Calculated properties

formula; symmetry; system; observed; method; remark; top zone-centre optical mode [1/cm]
TaS2; R-3m; +6.75% shear strain between [11-20] and [1-100]; unstrained TaS2 (2H, P63/mmc): highest zone-centre phonon 400 cm⁻¹ (Raman spectroscopy); rVV10; without LO-TO splitting; 359